Y<sub>5</sub>InSe<sub>4</sub> [I4/m]
functional: r²SCAN+D3(BJ)-ATM
ΔH<sub>f</sub>: -1.79 eV per atom

Sr2CaAu2 [P4/mbm]
functional: PBEsol
ΔH<sub>f</sub>: -0.64 eV per atom

WInO<sub>4</sub> [I4<sub>1</sub>/a]
functional: r2SCAN
ΔH<sub>f</sub>: -2.02 eV per atom

AuAl [Pnma]
functional: SevenNet-0 (machine-learned potential)
remark: doubtful: it relaxed to a cell whose proportions differ from the given one's by over 8%
ΔH<sub>f</sub>: -0.41 eV per atom
experiment: AuAl (phase not stated): formation enthalpy -77.4 kJ/mol (assumed ordered)

Y<sub>2</sub>PdSe [R-3m]
functional: r2SCAN
ΔH<sub>f</sub>: -1.42 eV per atom

Sc2RuNi [P4/mmm]
functional: PET-OMat-S (machine-learned potential)
ΔH<sub>f</sub>: -0.55 eV per atom

ordered Ba<sub>0.25</sub>Sr<sub>0.5</sub>Ca<sub>0.25</sub>O [P4/mmm]
functional: HSE06
ΔH<sub>f</sub>: -2.71 eV per atom

K<sub>3</sub>Na<sub>3</sub>AsP<sub>2</sub>H<sub>3</sub> [R3]
functional: r2SCAN
ΔH<sub>f</sub>: -0.43 eV per atom

ZrNbNiSi2 [C2/m]
functional: r²SCAN-L
remark: doubtful: it includes the strain energy of another functional's geometry
ΔH<sub>f</sub>: -0.76 eV per atom

SrLaO4 [C2/m]
functional: LDA
remark: doubtful: it includes the strain energy of another functional's geometry
ΔH<sub>f</sub>: -2.63 eV per atom

Hf<sub>2</sub>Nb<sub>2</sub>C<sub>3</sub> [C2/m]
functional: PET-OMat-S (machine-learned potential)
ΔH<sub>f</sub>: -0.79 eV per atom

Pd3In [P63/mmc]
functional: LDA
remark: doubtful: it includes the strain energy of another functional's geometry
ΔH<sub>f</sub>: -0.41 eV per atom
experiment: Pd3In (I4/mmm): formation enthalpy -212.6 kJ/mol (powder, 320 K, liquid-tin solution calorimetry)

SrCaAg [C2/m]
functional: PBEsol
ΔH<sub>f</sub>: -0.21 eV per atom

Al3In2GaN2As4 [Cm]
functional: r2SCAN
ΔH<sub>f</sub>: -0.28 eV per atom

CaB2N3H13 [P21/c]
functional: r²SCAN+D4
remark: doubtful: it includes the strain energy of another functional's geometry
ΔH<sub>f</sub>: -0.48 eV per atom

NbMo<sub>2</sub>Al<sub>12</sub> [Cm]
functional: PBEsol
ΔH<sub>f</sub>: -0.21 eV per atom